First-principles data

## La₂GaInO₆ (R3̄, #148)
LDA results
density ρ: 7.465 g cm⁻³
mean nearest-neighbor separation: 2.056 Å
cell parameter a: 5.670 Å
c-axis length: 13.38 Å
average In-site bond length (6 nearest neighbors): 2.116 Å

## tetradymite-type Sb₂SeTe₂, +0.75% uniaxial strain parallel to [112̄0]
PBEsol results
calculated energy band gap: 0.00 eV
experiment: unstrained Sb2SeTe2 (R-3m): band gap = 0.34 eV (296 K, optical transmission)

## Ti₆AlSiC₄ (P6̄m2, #187), (0001) biaxial strain, ε∥ = +3%, ε⊥ = 0
r2SCAN+D3(BJ)-ATM results
strain energy per atom: 30.39 meV per atom
average in-plane stress (σxx + σyy)/2 (tensile > 0): 12.52 GPa

## AlB7N8 (Cmm2), -1% uniaxial strain along [001]
PBE+D3(BJ) results
largest N–ligand distance in the first coordination shell: 1.496 Å
mean ε_trans: 0.158 %

## Zr₄C₃N (R3̄m, #166), (0001) in-plane biaxial strain of -0.75%
PET-OMAD-S (machine-learned potential) results
strain energy per atom: 1.914 meV per atom
average in-plane stress (σxx + σyy)/2 (tensile > 0): -3.312 GPa

## LaLuTaNbO₈ (P2, #3), (010) in-plane biaxial strain of +1%
PBEsol results
average volume per atom: 12.8 Å^3/atom

## Ge₃Si₁₁ (R3m, #160)
SevenNet-l3i5 (machine-learned potential) results
average volume per atom: 21.1 Å^3/atom

## InGaP₂ (P3m1, #156), sheared by +1.5% between the [112̄0] and [11̄00] axes
PBEsol results
minimum optical phonon frequency ω_min at the Γ point (imaginary modes negative): 60.20 1/cm

## Cd₂PI (R3m, #160), (0001) in-plane biaxial strain of -0.5%
PBE+D3 results
strain energy per atom: 0.545 meV per atom
average in-plane stress (σxx + σyy)/2 (tensile > 0): -0.483 GPa

## SnGe₃Se₄ (Pm, #6), -3.6% uniaxial strain parallel to [010]
rev-vdW-DF2 results
calculated min. direct gap: 0.730 eV

## CaScGaC₂ (P4̄m2, #115)
LDA results
average volume per atom: 15.8 Å^3/atom

## Al₃GaO₆ (Cm, #8), (010) in-plane biaxial strain of -1.5%
LDA results
remark: doubtful
hole eff. mass (directional harmonic avg.): 3.944 m0

## alpha-NaAlO2 (R-3m)
PBE results
elastic constant C33: 255.2 GPa
elastic constant C44: 66.01 GPa
polycrystalline Poisson's ratio ν (Hill average): 0.218
polycrystalline longitudinal elastic wave velocity vl: 8.572 km s⁻¹
S-wave velocity of the polycrystalline material: 5.147 km s⁻¹
Debye characteristic temperature from elastic data: 793.3 K

## Li₅TaO₅ (C2/m, #12), +1.5% uniaxial strain parallel to [100]
vdW-DF-cx results
calculated energy band gap: 3.73 eV

## α-GeTe (R3m), +1.6% biaxial strain in the (11-20) plane
PBEsol results
remark: without LO-TO splitting
highest optical phonon frequency at Γ: 130 1/cm
experiment: unstrained GeTe (R3m): highest zone-centre phonon = 123 cm⁻¹ (Raman)

## Al₈P₇Sb (Cm, #8)
PBE+D3(BJ) results
remark: doubtful
electron effective mass m*: 0.34 m0

## Ga₄TeSe₃ (P3m1, #156), (0001) in-plane biaxial strain of +0.8%
PET-OMat-S+D3(BJ) (machine-learned potential) results
strain energy per atom: 0.998 meV per atom
average in-plane stress (σxx + σyy)/2 (tensile > 0): 0.770 GPa

## W₃MoGeSi₇ (Pmm2, #25)
r2SCAN results
average volume per atom: 13.6 Å^3/atom

## GeSi₂O₆ (C222, #21), +2% uniaxial strain parallel to [001]
PBEsol results
cell parameter a: 5.106 Å
unit-cell parameter b: 8.955 Å
c-axis length: 5.780 Å
density ρ: 2.825 g cm⁻³
mean nearest-neighbor separation: 1.632 Å
shortest bond length from O to its first coordination sphere: 1.616 Å

## TiSi (Cmmm, #65), (100) biaxial strain, ε∥ = +2.4%, ε⊥ = 0
PBE results
calculated energy band gap: 0.00 eV
experiment: unstrained TiSi (Pnma): band gap = 0 eV (metallic, no gap)

## 15R-SiC (R3m, #160), (0001) biaxial strain, ε∥ = +2.4%, ε⊥ = 0
revTPSS results
calculated energy band gap: 1.71 eV
experiment: unstrained SiC (15R, R3m): band gap = 3.02 eV (0 K)

## Ta₄NbC₅ (R3̄m, #166), uniaxially strained by -3% along [0001], zero transverse strain
LDA (VWN) results
density of states within about 0.2 eV of the Fermi energy: 0.351 states/eV per atom

## LiScFe₂O₄ (P4/mmm, #123), under 8 GPa
PBE results
relative volume variation: -6.428 %

## MgLa2Ni2 (P4/mbm), +2% biaxial strain in the (001) plane, other dimensions held
PBEsol results
average in-plane stress (σxx + σyy)/2 (tensile > 0): 2.373 GPa